Ce3MnBi5 (P63/mcm): calculated and measured properties

Volume
- expt.: 28.70 Å³/atom (193 K, diffraction)
- calculated, r²SCAN+rVV10: 28.67 Å³/atom
- calculated, r²SCAN: 29.26 Å³/atom
- calculated, GGA-PBE: 28.8 Å³/atom